DFT results

Sc3Sb2S (P-3m1) by GGA-PBEsol (remark: without LO-TO splitting) -> maximum zone-center phonon frequency (no LO-TO splitting) 287 cm⁻¹
cubic Fe<sub>2</sub>GaZr (Fm-3m, #225), constrained to the TiFe<sub>2</sub>Ga lattice by MACE-MPA-0 (machine-learned potential) (remark: without LO-TO splitting) -> maximum zone-center phonon frequency (no LO-TO splitting) 272 cm⁻¹
rhombohedral ordered In<sub>0.25</sub>Ga<sub>0.75</sub>P<sub>0.75</sub>Sb<sub>0.25</sub> (R3m, #160) by GFN1-xTB (tight binding) (remark: without LO-TO splitting) -> maximum zone-center phonon frequency (no LO-TO splitting) 355 cm⁻¹
scheelite-type CaMoO<sub>4</sub> by GGA-PBEsol (remark: without LO-TO splitting) -> maximum zone-center phonon frequency (no LO-TO splitting) 879 cm⁻¹; vs experiment: highest zone-centre phonon = 880 cm⁻¹ (scheelite, powder, Raman)
β-GaSe, (10-10) in-plane biaxial strain of +2%, no out-of-plane cell relaxation by HSE06+D3 (remark: without LO-TO splitting) -> maximum zone-center phonon frequency (no LO-TO splitting) 307 cm⁻¹; vs experiment: unstrained GaSe (hexagonal layered (beta), P63/mmc): highest zone-centre phonon = 306.4 cm⁻¹ (single crystal, Raman scattering)
rhombohedral ordered Zn<sub>0.25</sub>Cd<sub>0.75</sub>S<sub>0.25</sub>Te<sub>0.75</sub> (R3m, #160) by GGA-PBEsol (remark: without LO-TO splitting) -> maximum zone-center phonon frequency (no LO-TO splitting) 268 cm⁻¹
tetragonal Pd<sub>6</sub>SbSc (P4/mmm, #123) by GGA-PBEsol (remark: without LO-TO splitting) -> maximum zone-center phonon frequency (no LO-TO splitting) 214 cm⁻¹
orthorhombic CrIrSe (Cmcm, #63) by rVV10 (remark: without LO-TO splitting) -> maximum zone-center phonon frequency (no LO-TO splitting) 320 cm⁻¹
BiAsSe3 (R3m), at 3 GPa by r²SCAN+D3(BJ) (remark: without LO-TO splitting) -> maximum zone-center phonon frequency (no LO-TO splitting) 228 cm⁻¹
triclinic MgO<sub>6</sub>Sr<sub>2</sub>W (P-1, #2) by r2SCAN meta-GGA (remark: without LO-TO splitting) -> maximum zone-center phonon frequency (no LO-TO splitting) 853 cm⁻¹; vs experiment: MgO6Sr2W (I4/m): highest zone-centre phonon = 857 cm⁻¹ (powder, Raman)
tetragonal ordered Sn<sub>0.25</sub>Ge<sub>0.5</sub>Si<sub>0.25</sub>S<sub>2</sub> (P-4, #81), constrained to the SnGe<sub>2</sub>SiSe<sub>8</sub> lattice by r2SCAN meta-GGA (remark: without LO-TO splitting) -> maximum zone-center phonon frequency (no LO-TO splitting) 498 cm⁻¹
Ag2O3 (Fdd2) by PET-OMAD-S (machine-learned potential) (remark: without LO-TO splitting) -> maximum zone-center phonon frequency (no LO-TO splitting) 566 cm⁻¹